YSeF [P21/m], P substituting for Se (site 4 of 4), 1 in 16
functional: LDA
net spin moment of the cell: 0.976 μB
largest spin moment on one atom: 0.584 μB

In3GaSe4 [#8], Zn(In) defect (site 3 of 3), 1-in-12 replacement
functional: r2SCAN+D3(BJ)
lattice constant a: 7.921 Å
lattice constant b: 32.81 Å
lattice constant c: 3.951 Å
mean distance from the doped site to its 4 nearest neighbours: 2.498 Å
change in volume per atom: -2.056 %

Pd3In7 [Im-3m], Sn substituting for In (4-fold site), 1 in 28
functional: AM05
remark: doubtful: it includes the strain energy of another functional's geometry
substitution energy: 0.14 eV

La2FeCoCGe2 [#8], (010) surface, 10.1 Å thick
functional: r2SCAN
density of states within about 0.2 eV of the Fermi level: 0.692 states/eV per atom

In4Al4P3As5 [Cm], neutral In-on-Al antisite (next to 4 As), 32-atom cell
functional: HSE06
calculated widest gap near the Fermi level: 1.580 eV
calculated gap between filled and empty levels: 1.580 eV

InAl3P2As2 [#8]
functional: r2SCAN
lattice constant a: 13.30 Å
lattice constant b: 4.015 Å
lattice constant c: 6.959 Å
density: 3.700 g/cm³
mean distance to the nearest neighbour: 2.408 Å
β of the conventional cell: 100.0 °

minium (lead tetroxide)
functional: PBEsol
volume: 18.4 Å³/atom
measured: volume = 18.20 Å³/atom (293 K, diffraction)

fcc nickel, In(Ni) defect, 1-in-27 replacement
functional: PBEsol
substitution energy: 0.29 eV